{"formula": "C8H18N2O4", "sg": "C2/m", "xc": "ωB97X", "computed Eg (direct) [eV]": 12.08}
{"formula": "fcc Ar", "xc": "rVV10", "computed Eg (direct) [eV]": 8.361, "experiment": "band gap = 14.2 eV (exciton series limit in absorption and reflection)"}
{"formula": "triclinic NbBiO4", "xc": "r2SCAN", "computed Eg (direct) [eV]": 3.025, "experiment": "band gap = 3.36 eV (powder, diffuse reflectance)"}
{"formula": "chalcopyrite AgAlSe2", "sg": "I-42d", "case": "+1% biaxial strain in the (001) plane", "xc": "mTASK", "computed Eg (direct) [eV]": 3.034, "experiment": "unstrained AgAlSe2 (chalcopyrite, I-42d): band gap = 2.55 eV"}
{"formula": "NaCl", "sg": "R3m", "case": "constrained to the AgCl lattice", "xc": "HSE06", "computed Eg (direct) [eV]": 6.644, "directionally averaged hole effective mass (harmonic mean) [mₑ]": 2.075, "experiment": "unstrained NaCl (Fm-3m): band gap = 8.97 eV"}
{"formula": "In2PAs", "sg": "Pm", "case": "+2.4% biaxial strain in the (001) plane, other dimensions held", "xc": "r2SCAN", "computed Eg (direct) [eV]": 0.214}
{"formula": "C2H6Br5SeTa", "sg": "Cmc21", "case": "under biaxial strain of +1.6% in the (100) plane, other dimensions fixed", "xc": "HSE06+D3(BJ)", "computed Eg (direct) [eV]": 2.966, "directionally averaged hole effective mass (harmonic mean) [mₑ]": 2.232, "elastic strain energy [meV/atom]": 0.709, "average in-plane stress (σxx + σyy)/2 (tensile > 0) [GPa]": 0.359}
{"formula": "Xe", "sg": "R-3m", "case": "4 GPa", "xc": "HSE06+D3", "computed Eg (direct) [eV]": 7.692, "ΔH relative to FCC [meV/atom]": -0.11, "experiment": "Xe (solid, Fm-3m) at ambient pressure: band gap = 9.3 eV (55 K)"}